Simulation summary

crystal; space group; case; theory; remark; result; experiment
rock-salt PbSe; Fm-3m; -; r2SCAN, corrected for spin-orbit coupling; -; theoretical lowest direct bandgap 0.11 eV; smallest direct gap = 0.29 eV (rocksalt, 300 K, direct)
Ba2B10O17; P-1; -; r2SCAN meta-GGA; -; theoretical lowest direct bandgap 6.55 eV; -
rutile GeO2; -; -; B3LYP; -; average volume per atom 9.5 A^3/atom; volume = 9.26 Å³/atom (diffraction)
Ni2SiO4; Fd-3m; -; LAK; -; net magnetic moment μ 0.57 μ_B/atom; -
spinel CoCr2O4; Fd-3m; -; r2SCAN+D3; D3 may have made this false; "local spin moment on Co 2.38 μB; local spin moment on Cr 2.41 μB"; -
chalcopyrite AgAlSe2; -; -; optB86b-vdW; -; "unit-cell parameter a 5.995 Å; cell parameter along the c axis 10.987 Å"; a = 5.968 Å
Ca-Mg-Bi compound CaMg2Bi2; P-3m1; -; HSE06 hybrid DFT; -; theoretical lowest direct bandgap 1.03 eV; -
BaMn2P2 (barium manganese phosphide); I4/mmm; -; revPBE; -; "unit-cell parameter a 4.001 Å; cell parameter along the c axis 13.002 Å"; a = 4.038, c = 13.065 Å (ThCr2Si2-type tetragonal, 300 K, powder XRD)
orthorhombic BeSiN2; Pna2_1; -; revTPSS; -; bulk modulus B 226 GPa; -
LaRu4P12 (lanthanum ruthenium phosphide); Im-3; -; PBE+D3; -; unit-cell parameter a 8.024 Å; a = 8.061 Å (filled skutterudite, 300 K, synchrotron diffraction)
rock-salt VO; -; -; MS2; -; average volume per atom 9.7 A^3/atom; volume = 8.74 Å³/atom (diffraction)
Cs2HgCl4 (cesium mercury chloride); Pnma; -; vdW-DF3-opt2; -; E_form -1.60 eV/atom; -
thenardite (Na2SO4); -; -; revPBE; -; "unit-cell parameter a 6.050 Å; lattice parameter b 10.195 Å; cell parameter along the c axis 12.704 Å"; a = 5.86 Å (oF56, on the paper's own axes)
Y-Ga compound YGa; Cmcm; -; optB86b-vdW; -; E_form -0.70 eV/atom; formation enthalpy = -140 kJ/mol, or -0.74 eV/atom (powder, high-temperature direct synthesis calorimetry)
CuCrO2 (copper chromium oxide); R-3m; -; PBEsol, Reuss's bound, as under hydrostatic pressure; -; bulk modulus B 132 GPa; bulk modulus = 156.7 GPa (powder, high-pressure X-ray diffraction)
NaCl (sodium chloride); -; -; PBE+D3; of the electrons alone, at long wavelengths; "index of refraction 1.59; birefringence δ 0.000"; refractive index = 1.53 (at 520 nm)
Cu2CoSnS4; I-42m; on the r2SCAN structure; G0W0 from r2SCAN+U with spin-orbit coupling; -; theoretical bandgap 1.06 eV; -
Cu3Au-type PdCu3; -; -; BLYP; -; unit-cell parameter a 3.796 Å; a = 3.65 Å (L1_2)
B1 NaBr; -; on the r2SCAN+rVV10 structure; PBEsol with ACBN0's U's; -; theoretical bandgap 6.78 eV; band gap = 7.5 eV (NaCl structure, approximate value)
BiCuOSe; P4/nmm; on the r2SCAN structure; LC-ωPBE; -; theoretical bandgap 5.22 eV; band gap = 0.8 eV (tetragonal ZrCuSiAs type, powder, 300 K, UV-Vis diffuse reflectance)
SiI4; Pa-3; -; revPBE+D3; -; average volume per atom 39.6 A^3/atom; volume = 42.98 Å³/atom (diffraction)
CaFe4Sb12 skutterudite; -; -; optB86b-vdW; -; "vL 4.54 km s⁻¹; transverse sound velocity vt 2.59 km s⁻¹; θD 300 K"; -
Ca3Ga3TaSi2O14; P321; -; DFT (PBEsol); -; "G_iso 33.8 GPa; orientation-averaged Young's modulus 91.8 GPa; isotropic transverse contraction ratio 0.358; C11 150 GPa; C12 76.2 GPa; C13 78.3 GPa"; C11 = 156.4 GPa (296 K, at constant electric field), C12 = 74.6 GPa (296 K, at constant electric field), C13 = 85.5 GPa (impedance and pulse-echo)
Sm2Ti2O5S2; I4/mmm; -; BLYP; -; average volume per atom 16.1 A^3/atom; volume = 15.22 Å³/atom (diffraction)
In2BP3O12; P6_3/m; -; r2SCANh; -; average volume per atom 12.6 A^3/atom; volume = 12.42 Å³/atom (293 K, diffraction)
Na2CdGe2Se6; Cc; -; rVV10; -; theoretical lowest direct bandgap 1.07 eV; -
alpha-As; -; -; revPBE+D3; -; "C33 74.6 GPa; C44 70.0 GPa; C66 63.2 GPa"; C33 = 59.11 GPa (295 K, quoted from Pace et al.), C44 = 22.6 GPa (α-As), C66 = 50 GPa (single crystal, ultrasonic pulse echo)
Sn2Ta2O7 (tin tantalum oxide); Fd-3m; -; vdW-DF3-opt2; -; E_form -2.40 eV/atom; -
cubic Cs2SnBr6; -; -; r2SCAN0; -; average volume per atom 36.5 A^3/atom; -
Ti2SnC MAX phase; P6_3/mmc; -; optB88-vdW; -; "G_iso 92.0 GPa; orientation-averaged Young's modulus 226 GPa; isotropic transverse contraction ratio 0.228; C11 261 GPa; C12 84.7 GPa; C13 72.7 GPa"; shear modulus = 83.9 GPa, Young's modulus = 207.4 GPa, Poisson's ratio = 0.24
B2 YMg; -; -; r2SCAN+rVV10; -; E_form -0.11 eV/atom; formation enthalpy = -25.2 kJ/mol, or -0.1306 eV/atom (powder)
AlB2-type UB2; -; -; LAK; -; net magnetic moment μ 0.50 μ_B/atom; -